Calculated properties

| Formula | Symmetry | experiment | Functional | Bulk modulus [GPa] |
|---|---|---|---|---|
| Ba4LaPt3O12 | C2/m | - | r²SCAN | 104 |
| Pt2Pd2Fe | I4/mmm, tetragonal | - | r²SCAN | 210 |
| Ni6La6P17 | I-43m, cubic | - | r²SCAN | 106 |
| PtLa | Cmcm, orthorhombic | - | r²SCAN | 90 |
| GaLa2Si | Amm2, orthorhombic | - | r²SCAN | 60 |
| Pb2K6O5 | P-1, triclinic | - | r²SCAN | 26 |
| GaZnCr4C2 | P-6m2, hexagonal | - | r²SCAN | 135 |
| Rh6In3Sn2B2 | P-62m | - | r²SCAN | 160 |
| AuCu3Pt2 | P4/mmm, tetragonal | - | r²SCAN | 194 |
| Ca2AlRuO6 | C2/m | - | r²SCAN | 192 |
| Pt3IrHf4 | Pmm2, orthorhombic | - | r²SCAN | 192 |
| Al4Sr3Ge2 | P-62m, hexagonal | - | r²SCAN | 50 |
| FeLa3O7 | Cmcm, orthorhombic | - | r2SCAN+U | 115 |
| Al2MgS4 | Pnma, orthorhombic | - | r²SCAN | 71 |
| Y2Ge | P-62m, hexagonal | - | r²SCAN | 69 |
| C13H16N2O2S | P-1, triclinic | - | r2SCAN+rVV10 | 14 |
| Ca2PdNbO6 | P21/m | - | r²SCAN | 158 |
| scheelite VErO4 | - | bulk modulus 146 GPa (single crystal, single-crystal XRD in helium) | r²SCAN | 166 |
| Co3TaSc2 | Cmmm, orthorhombic | - | r²SCAN | 136 |
| RbPSe3 | P3121, trigonal | - | r2SCAN+rVV10 | 18 |
| CoMg8 | I4/mmm, tetragonal | - | r²SCAN | 42 |
| AlGa2MgBa | I-4m2, tetragonal | - | r²SCAN | 50 |
| B19 PtMo | - | - | r²SCAN | 297 |
| Mg15In4Sn | P4/mmm | - | r²SCAN | 46 |